crystal  symmetry  method  remark  result  lab value
Pd3Cu  #164  r2SCAN meta-GGA  the magnetic order is undecided  site magnetic moment (max.) 0.19 μ_B; magnetic polarization J 0.09 T; magnitude of the spin polarization at the Fermi level 8 %; energy gain of the FM state over the most stable alternative spin configuration 1 meV per magnetic atom  -
YCo4Al  #66  r2SCAN meta-GGA  -  site magnetic moment (max.) 1.89 μ_B; magnetic polarization J 0.84 T; magnitude of the spin polarization at the Fermi level 29 %; energy gain of the FM state over the most stable alternative spin configuration 77.8 meV per magnetic atom  YCo4Al (alloy, P6/mmm): ordered moment 1 μB (for Co, 2 K, powder neutron diffraction); YCo4Al (alloy, P6/mmm): saturation moment per atom 0.7 μB (4 K, magnetisation to 9 T)
CsTi3O6  #12  r2SCAN meta-GGA  the magnetic order is undecided  site magnetic moment (max.) 0.27 μ_B; magnetic polarization J 0.08 T; magnitude of the spin polarization at the Fermi level 100 %; energy gain of the FM state over the most stable alternative spin configuration 0.0 meV per magnetic atom  -
La3TiO6  #36  r2SCAN+U+rVV10  the magnetic order is undecided  site magnetic moment (max.) 0.60 μ_B; magnetic polarization J 0.07 T; energy gain of the FM state over the most stable alternative spin configuration 0.0 meV per magnetic atom  -
CsKLi2Mn4As4  #99  r2SCAN meta-GGA  -  site magnetic moment (max.) 4.06 μ_B; magnetic polarization J 0.00 T; energy gain of the FM state over the most stable alternative spin configuration -385 meV per magnetic atom  -
V4Ni12Cu3Zn  #99  r2SCAN meta-GGA  -  site magnetic moment (max.) 1.01 μ_B; magnetic polarization J 0.00 T; magnitude of the spin polarization at the Fermi level 0.00 %; energy gain of the FM state over the most stable alternative spin configuration -15 meV per magnetic atom  -
Ti5SbSe3  Cm  r2SCAN+D3  -  site magnetic moment (max.) 0.56 μ_B; magnetic polarization J 0.00 T; magnitude of the spin polarization at the Fermi level 0.00 %; energy gain of the FM state over the most stable alternative spin configuration -8 meV per magnetic atom  -
FeGaAlSe4  P222  r2SCAN meta-GGA  -  site magnetic moment (max.) 3.32 μ_B; magnetic polarization J 0.00 T; energy gain of the FM state over the most stable alternative spin configuration -20 meV per magnetic atom  -
Y2N  #166  r2SCAN+rVV10  -  site magnetic moment (max.) 0.13 μ_B; magnetic polarization J 0.00 T; magnitude of the spin polarization at the Fermi level 0.00 %; energy gain of the FM state over the most stable alternative spin configuration -14 meV per magnetic atom  -
Sc16Ge11Se  #81  r2SCAN meta-GGA  the magnetic order is undecided  site magnetic moment (max.) 0.12 μ_B; magnetic polarization J 0.04 T; magnitude of the spin polarization at the Fermi level 64 %; energy gain of the FM state over the most stable alternative spin configuration 2 meV per magnetic atom  -
V3Ni  Pm-3n  r2SCAN meta-GGA  -  site magnetic moment (max.) 0.45 μ_B; magnetic polarization J 0.00 T; magnitude of the spin polarization at the Fermi level 0.00 %; energy gain of the FM state over the most stable alternative spin configuration -7 meV per magnetic atom  -
KPb7Mo8O32  P-4  HSE06 hybrid DFT  -  site magnetic moment (max.) 0.08 μ_B; magnetic polarization J 0.02 T  -
RbFeAs2O7  #14  r2SCAN+U  -  site magnetic moment (max.) 4.04 μ_B; magnetic polarization J 0.00 T; energy gain of the FM state over the most stable alternative spin configuration -13.2 meV per magnetic atom  -
V2Mn  #164  r2SCAN meta-GGA  -  site magnetic moment (max.) 2.23 μ_B; magnetic polarization J 0.00 T; magnitude of the spin polarization at the Fermi level 0.00 %  -
La5Ni2Si3  P63/m  r2SCAN meta-GGA  the magnetic order is undecided  site magnetic moment (max.) 0.22 μ_B; magnetic polarization J 0.07 T; magnitude of the spin polarization at the Fermi level 31 %  -
Li2Cu3F8  #212  r2SCAN+U  the magnetic order is undecided  site magnetic moment (max.) 0.81 μ_B; magnetic polarization J 0.23 T; energy gain of the FM state over the most stable alternative spin configuration 0.0 meV per magnetic atom  -
TiTa2O6  P42/mnm  r2SCAN meta-GGA  -  site magnetic moment (max.) 0.90 μ_B; magnetic polarization J 0.00 T; magnitude of the spin polarization at the Fermi level 0.00 %; energy gain of the FM state over the most stable alternative spin configuration -33 meV per magnetic atom  -
Cu2VO4  #141  r2SCAN meta-GGA  -  site magnetic moment (max.) 0.41 μ_B; magnetic polarization J 0.15 T; magnitude of the spin polarization at the Fermi level 100 %; energy gain of the FM state over the most stable alternative spin configuration 7 meV per magnetic atom  -
Ba2Sr2Ni8V7MoO32  P1  r2SCAN+U  -  site magnetic moment (max.) 1.69 μ_B; magnetic polarization J 0.00 T; energy gain of the FM state over the most stable alternative spin configuration -8 meV per magnetic atom  -
BaMn2Co4Ge2  P4/mmm  r2SCAN meta-GGA  the magnetic order is undecided  site magnetic moment (max.) 3.24 μ_B; magnetic polarization J 0.87 T; magnitude of the spin polarization at the Fermi level 2 %; energy gain of the FM state over the most stable alternative spin configuration 0.0 meV per magnetic atom  -
GdBi8Ge7SbTe19  Cm  r2SCAN+rVV10  the magnetic order is undecided  site magnetic moment (max.) 7.05 μ_B; magnetic polarization J 0.07 T; energy gain of the FM state over the most stable alternative spin configuration 0.0 meV per magnetic atom  -
ZnV7O16  Pm  r2SCAN meta-GGA  -  site magnetic moment (max.) 0.75 μ_B; magnetic polarization J 0.21 T; magnitude of the spin polarization at the Fermi level 100 %; energy gain of the FM state over the most stable alternative spin configuration 8 meV per magnetic atom  -
VO(OH)  #62  r2SCAN meta-GGA  -  site magnetic moment (max.) 1.53 μ_B; magnetic polarization J 0.67 T; magnitude of the spin polarization at the Fermi level 100 %; energy gain of the FM state over the most stable alternative spin configuration 4.1 meV per magnetic atom  -
Rb6Cu3MnTa2Se4S8  #70  r2SCAN meta-GGA  the magnetic order is undecided  site magnetic moment (max.) 2.45 μ_B  -